Calculated properties

ordered AlP$_{0.5}$As$_{0.5}$ in P3m1, No. 156, (0001)-plane biaxial strain: +2.4%, cell clamped out of plane
functional: GFN1-xTB (tight binding)
remark: without LO-TO splitting
highest phonon wavenumber at q = 0 (without LO–TO splitting): 366 cm⁻¹

Ba6Sr2MgCa3 in Imm2, +0.75% uniaxial strain along [100]
functional: PET-MAD-S 1.6 (machine-learned potential)
remark: without LO-TO splitting
highest phonon wavenumber at q = 0 (without LO–TO splitting): 125 cm⁻¹

Zr2InN in P63/mmc, +1.5% uniaxial strain along [0001], other dimensions held
functional: hybrid DFT (HSE06)
remark: without LO-TO splitting
highest phonon wavenumber at q = 0 (without LO–TO splitting): 521 cm⁻¹

LiH in R3m, No. 160, (0001)-plane biaxial strain: -4.5%, cell clamped out of plane
functional: r2SCAN+D4
remark: without LO-TO splitting
highest phonon wavenumber at q = 0 (without LO–TO splitting): 1232 cm⁻¹
lab value: unstrained LiH (Fm-3m): highest zone-centre phonon = 592 cm⁻¹ (zone-centre TO phonon)

TiV$_{2}$SiC$_{4}$ in P3m1, No. 156, +2.25% uniaxial deformation along [0001]
functional: DFT (r2SCAN)
remark: without LO-TO splitting
highest phonon wavenumber at q = 0 (without LO–TO splitting): 726 cm⁻¹

As$_{2}$SSe$_{2}$ in R$\bar{3}$m, No. 166, -1.5% biaxial strain parallel to (0001)
functional: vdW-DF-cx
remark: without LO-TO splitting
highest phonon wavenumber at q = 0 (without LO–TO splitting): 269 cm⁻¹

InGaS3 in P63/mmc
functional: MACE-MPA-0 (machine-learned potential)
remark: without LO-TO splitting
highest phonon wavenumber at q = 0 (without LO–TO splitting): 331 cm⁻¹

OsMn$_{2}$Si in Pmmm, No. 47, -1.2% biaxial strain parallel to (100)
functional: MACE-MPA-0 (machine-learned potential)
remark: without LO-TO splitting
highest phonon wavenumber at q = 0 (without LO–TO splitting): 335 cm⁻¹

MgKAsCl$_{6}$ in P312, No. 149
functional: DFT (r2SCAN)
remark: without LO-TO splitting
highest phonon wavenumber at q = 0 (without LO–TO splitting): 314 cm⁻¹

3R-NbSe$_{2}$ in R3m, No. 160, (0001)-plane biaxial strain: +1%, cell clamped out of plane
functional: BEEF-vdW
remark: without LO-TO splitting
highest phonon wavenumber at q = 0 (without LO–TO splitting): 266 cm⁻¹

Nb$_{4}$CN$_{2}$ in I$\bar{4}$m2, No. 119
functional: PET-MAD-S 1.6 (machine-learned potential)
remark: without LO-TO splitting
highest phonon wavenumber at q = 0 (without LO–TO splitting): 584 cm⁻¹

TiRu$_{2}$HfO$_{8}$ in Cmm2, No. 35
functional: DFT (r2SCAN)
remark: without LO-TO splitting
highest phonon wavenumber at q = 0 (without LO–TO splitting): 755 cm⁻¹

ordered Cs$_{0.5}$Na$_{0.5}$Br in R$\bar{3}$m, No. 166, at 3 GPa
functional: DFT (PBEsol)
remark: without LO-TO splitting
highest phonon wavenumber at q = 0 (without LO–TO splitting): 179 cm⁻¹

zinc-blende InP in F-43m, -1% biaxial strain in the (110) plane
functional: LDA+SOC
remark: without LO-TO splitting
highest phonon wavenumber at q = 0 (without LO–TO splitting): 310 cm⁻¹
lab value: InP (F-43m): highest zone-centre phonon = 304 cm⁻¹ (at room temperature, by Raman scattering, on a single crystal)

SnTl$_{2}$Te in I$\bar{4}$2d, No. 122
functional: PET-OMat-S (machine-learned potential)
remark: without LO-TO splitting
highest phonon wavenumber at q = 0 (without LO–TO splitting): 145 cm⁻¹

V2GaC in R3m
functional: hybrid DFT (HSE06)
remark: without LO-TO splitting
highest phonon wavenumber at q = 0 (without LO–TO splitting): 708 cm⁻¹

SnCu$_{3}$ in Pm$\bar{3}$m, No. 221
functional: optB88-vdW
remark: without LO-TO splitting
highest phonon wavenumber at q = 0 (without LO–TO splitting): 186 cm⁻¹

TiZrBa$_{2}$N$_{4}$ in I$\bar{4}$, No. 82
functional: DFT (r2SCAN)
remark: without LO-TO splitting
highest phonon wavenumber at q = 0 (without LO–TO splitting): 817 cm⁻¹

Li2ZnSnSe2Te2 in C2, on the lattice of Li2CdSnSe2Te2
functional: DFT (r2SCAN)
remark: without LO-TO splitting
highest phonon wavenumber at q = 0 (without LO–TO splitting): 314 cm⁻¹

Zn$_{4}$ScBa in Pmmm, No. 47
functional: DFT (PBEsol)
remark: without LO-TO splitting
highest phonon wavenumber at q = 0 (without LO–TO splitting): 220 cm⁻¹

AuPtSr$_{2}$ in P4/mmm, No. 123
functional: hybrid DFT (HSE06)
remark: without LO-TO splitting
highest phonon wavenumber at q = 0 (without LO–TO splitting): 154 cm⁻¹

AgYSeS in P3m1, No. 156, +0.5% biaxial strain parallel to (0001)
functional: DFT (r2SCAN)
remark: without LO-TO splitting
highest phonon wavenumber at q = 0 (without LO–TO splitting): 323 cm⁻¹

ordered Hg$_{0.2}$Zn$_{0.8}$Te in I$\bar{4}$m2, No. 119, +1.2% [100]/[001] shear strain
functional: DFT (PBEsol)
remark: without LO-TO splitting
highest phonon wavenumber at q = 0 (without LO–TO splitting): 194 cm⁻¹

Ir6Zn3Al2Ga in Immm
functional: DFT (PBEsol)
remark: without LO-TO splitting
highest phonon wavenumber at q = 0 (without LO–TO splitting): 330 cm⁻¹